DFT results

Crystal; Space group; Case; Functional; Remark; Result; experimental value
Ti3V2N4; C2/m; (001) surface, 6.2 Å film; LDA; doubtful: it includes the strain energy of another functional's geometry; surface energy σ 2.71 J/m^2; -
BaTiS4; C2/c, #15; -; LDA; -; "theoretical widest band gap in the vicinity of the Fermi level 1.278 eV; theoretical E_LUMO − E_HOMO 1.278 eV"; -
LaH2I; P-3m1, #164; 2D form, 2 layers; r²SCAN+D3(BJ); -; CBM effective mass 1.21 mₑ; -
FeCo3Pd2; P3m1, #156; (11-20) slab, 5.2 Å film; LDA; -; "mean density of states in a window of roughly ±0.2 eV centred on E_F 1.045 states/eV per atom; spin polarization around the Fermi energy -75.85 %; largest single-site spin moment (m_max) 3.027 Bohr magnetons"; -
GaAl2PAs2; Immm; (100) surface, 3.6 Å film; vdW-DF3-opt2; doubtful: it includes the strain energy of another functional's geometry; surface energy σ 0.61 J/m^2; -
HBiSe2O6; Cmc21, #36; neutral oxygen vacancy (site 3 of 4), 60-atom cell; HSE06+D3(BJ); -; "theoretical widest band gap in the vicinity of the Fermi level 3.331 eV; theoretical E_LUMO − E_HOMO 3.331 eV"; -
Ca3Pt2Ge3; P21/m, #11; neutral calcium vacancy (9-fold site), 32-atom cell; HSE; -; mean density of states in a window of roughly ±0.4 eV centred on E_F 0.399 states/eV per atom; -
Bi5SbS3Te6; -; 2D form; PBEsol+D3(BJ); doubtful; ionization potential 5.01 eV; -
Pb4S3Se; P-1, #2; neutral selenium vacancy, 32-atom cell; r²SCAN+rVV10; -; "theoretical widest band gap in the vicinity of the Fermi level 0.320 eV; theoretical E_LUMO − E_HOMO 0.320 eV"; -
YCuO3; Pnma; Ca substituting for Y, 1 in 8; r²SCAN; doubtful; substitutional energy 4.02 eV; -
Ta2CoAl3; R-3m, #166; titanium dopant on a tantalum site, 1 in 8; GGA-PBEsol; -; mean density of states in a window of roughly ±0.4 eV centred on E_F 0.794 states/eV per atom; -
Mg2MnO3; Immm, #71; aluminum dopant on a manganese site, 1 in 6; r²SCAN; -; substitutional energy 0.27 eV; -
SrCaNi3; P3m1; (11-20) surface, 8.0 Å film; TASK; -; mean density of states in a window of roughly ±0.2 eV centred on E_F 1.056 states/eV per atom; -
TlInTiF6; Cm, #8; -; r²SCAN+rVV10; -; "theoretical widest band gap in the vicinity of the Fermi level 2.651 eV; theoretical E_LUMO − E_HOMO 2.651 eV"; -
Mo2SSe2Te; P3m1, #156; neutral sulfur vacancy, 24-atom cell, from the pure elements; rSCAN; doubtful: it includes the strain energy of another functional's geometry; formation enthalpy 3.49 eV; -
B3AlSb3As; Pmm2, #25; -; r²SCAN; -; V/N 19.5 Å^3/atom; -
La2CoAuC; P4/mmm, #123; -; LDA; -; theoretical band gap E_g 0.00 eV; -
Ti2Ni3Cu; P-3m1, #164; (11-20) slab, 4.1 Å film; r²SCAN+rVV10; -; surface energy σ 2.18 J/m^2; -
ScInN2; Pmma, #51; (100) slab, 11.3 Å film; HSE; -; theoretical smallest direct gap 0.708 eV; -
V12Al3Sn; Pmmm; neutral Al vacancy (site 1 of 2), 32-atom cell, from the pure elements; BEEF-vdW; doubtful: it includes the strain energy of another functional's geometry; formation enthalpy 3.42 eV; -
YCu4; I4/mmm, #139; (001) slab, 8.9 Å film; optB86b-vdW; doubtful: it includes the strain energy of another functional's geometry; surface energy σ 1.39 J/m^2; -
Sc2Zr3Ni2; C2/m, #12; (001) slab, 15.0 Å film; r²SCAN; -; surface energy σ 1.82 J/m^2; -
B2 NiMn; Pm-3m; Bi substituting for Ni, 25% Bi; GGA-PBEsol; doubtful; "mean density of states in a window of roughly ±0.4 eV centred on E_F 0.994 states/eV per atom; spin polarization around the Fermi energy -12.31 %; net spin magnetic moment per cell 7.909 Bohr magnetons; largest single-site spin moment (m_max) 3.181 Bohr magnetons"; -
BaCo2B2; I4/mmm, #139; -; MACE-MPA-0 (machine-learned potential); without LO-TO splitting; highest Γ-point phonon frequency 555 cm⁻¹; -
Li2MnTeO6; C2, #5; (100) slab, 9.5 Å film; HISS; -; ionization potential 8.98 eV; -
NiRe2O8 (nickel(II) perrhenate); P-3m1, #164; technetium dopant on a rhenium site, 1 in 6; DD-RSH-CAM; -; "theoretical widest band gap in the vicinity of the Fermi level 6.157 eV; theoretical E_LUMO − E_HOMO 6.157 eV; net spin magnetic moment per cell 6 Bohr magnetons; largest single-site spin moment (m_max) 1.856 Bohr magnetons"; -
CdHg4Se2Te3; I-4m2, #119; (100) slab, 6.8 Å film; r²SCAN+D4; -; electron affinity 4.48 eV; -
Zr4Ta4Rh; I4/mmm, #139; -; r²SCAN; -; "mean density of states in a window of roughly ±0.4 eV centred on E_F 1.216 states/eV per atom; enthalpy of mixing ΔH_mix from the I4/mmm end members Zr8Rh and Ta8Rh 189.3 meV/atom"; -
kotulskite (PdTe); P63/mmc; -; SCAN+rVV10; -; theoretical band gap E_g 0.00 eV; band gap = 0 eV (a metal, no gap)
TiW6; R-3m, #166; neutral titanium vacancy, 28-atom cell, Ti-rich; HSE; doubtful: it includes the strain energy of another functional's geometry; formation enthalpy 4.92 eV; -
InGaWO6; P-421m; (100) surface, 9.4 Å film; GGA-PBEsol; -; electron affinity 5.76 eV; -
NbW3Mo2; P4/mmm, #123; (110) slab, 8.9 Å film; HSE; -; work function φ 4.71 eV; -